Calculated properties

La3PdCu3 (space group Imm2) / r2SCAN meta-GGA / ρλ along the worst axis: 43.5 ×10⁻¹⁶ Ω m²
CaRhIrGe2 (space group I-4m2), 193Ir Mössbauer parameters / r2SCAN meta-GGA / quadrupole splitting ΔEQ of Ir: 0.47 mm/s / Vzz(Ir): 3.04 ×10²¹ V/m² / quadrupole asymmetry parameter for iridium: 0.00
CaPtAuIn2 (space group P4/nmm) / r2SCAN meta-GGA / Vzz(Pt): -5.81 ×10²¹ V/m² / quadrupole asymmetry parameter for platinum: 0.00
Mg2Si (space group Fm-3m), Gd on Mg's site, in the growth that favours it most / r²SCAN with HSE06 band edges (remark: further charges may be stable) / formation energy (EF = Eg/2): 0.90 eV
Sr3IrIn3Ge2 (space group P-62m), 193Ir Mössbauer spectrum / r2SCAN meta-GGA / quadrupole splitting ΔEQ of Ir: -1.62 mm/s / Vzz(Ir): -10.5 ×10²¹ V/m² / quadrupole asymmetry parameter for iridium: 0.00
Zn4V2O9 (space group P21), Al_Zn, at (0.28, 0.7, 0.39) on Wyckoff site 2a, growth optimized to form this defect / r²SCAN with HSE06 band edges (remark: further charges may be stable) / defect formation energy ΔHD,q (q = 0, EF = EV): 0.82 eV
YAG (Y3Al5O12) (space group Ia-3d), Ti_Al, on the 16a site, fractional coordinates 0, 0, 0 / DD-RSH-CAM / classical hole capture barrier from the configuration coordinate diagram (initial charge 0): 2.57 eV
Rh2VSn (space group I4/mmm) / r²SCAN0 / E_form: -0.9 eV per atom
RhPS4 (space group P-1) / r²SCAN+rVV10 and r²SCAN / hole polaron effective mass: 1.6 m_0
Fe6IrSi (space group P4/mmm) / r²SCAN + SOC / MAE density: 0.50 MJ/m³ / magneto-crystalline anisotropy energy E_MCA: 0.050 meV per magnetic atom / anisotropy field: 0.62 T / hardness parameter κ: 0.39 / upper bound on (BH)_max: 683 kJ/m³
Mo13Cr3 (space group Amm2) / r²SCAN + SOC / MAE density: 0.015 MJ/m³ / magneto-crystalline anisotropy energy E_MCA: 0.0075 meV per magnetic atom
CsV(SO4)2 (space group P-3), T/K = 300 / r²SCAN+U / a-axis lattice thermal conductivity of a single 100 nm grain: 2.3 W/(m K) / single-grain lattice thermal conductivity κl (b axis, 100 nm grain): 2.3 W/(m K)
Y3InSe (space group Pnma) / r²SCAN+rVV10 / V/N: 27 Å^3/atom
Tl2AgCrCl6 (space group C2/m) / r²SCAN + SOC / MAE density: 0.0015 MJ/m³ / magneto-crystalline anisotropy energy E_MCA: 0.0022 meV per magnetic atom
Cr3(PO4)4 (space group Cccm) / HSE06 hybrid DFT / calculated Eg: 0.6 eV
Ba2YbTaO6 (space group R-3) / r2SCAN meta-GGA / μ_0M_s: 0.079 T
hexagonal AlN (0001)A/cubic ZrO2 (111) junction / r²SCAN+rVV10 / work of separation per unit area: 3.11 J/m^2 / minimum interfacial distance: 1.71 Å / interface dipole potential step ΔV: 1.18 eV
Cu3Mg2SbO6 (space group R-3c) / r2SCAN meta-GGA / αh: 2.38 / hole-polaron binding energy Eb: 182 meV
Li7NbO6 (space group R3) / r2SCAN meta-GGA / u_rms of Li along c at 298 K: 0.110 Å / rms thermal displacement of Li atoms normal to the c axis at 298 K: 0.105 Å / u_rms of Nb along c at 298 K: 0.059 Å / rms thermal displacement of Nb atoms normal to the c axis at 298 K: 0.064 Å / u_rms of O along c at 298 K: 0.081 Å / rms thermal displacement of O atoms normal to the c axis at 298 K: 0.079 Å
LuNiOsSi2 (space group I-4m2) / r2SCAN meta-GGA / quadrupole asymmetry parameter for silicon: 0.50
double perovskite La2MgTiO6, geometry: r2SCAN / G0W0 from HSE06 / calculated Eg^dir: 5.65 eV
ScTaFe2 (space group P4/mmm) / r²SCAN + SOC / MAE density: 2.34 MJ/m³ / magneto-crystalline anisotropy energy E_MCA: 0.43 meV per magnetic atom
alpha-Li2IrO3 (space group C2/m) / BEEF-vdW / spin magnetic moment μS on the iridium atom: 0.00 Bohr magnetons; vs lab value: ordered moment = 0.4 μB (for Ir, 5.9 K, neutron powder diffraction)
monolayer GeSe on Ir(110) / r²SCAN+rVV10 (remark: the sheet didn't stay whole) / vertical separation dz at the interface: 1.098 Å / vacuum level with the sheet relative to that without it: -0.307 eV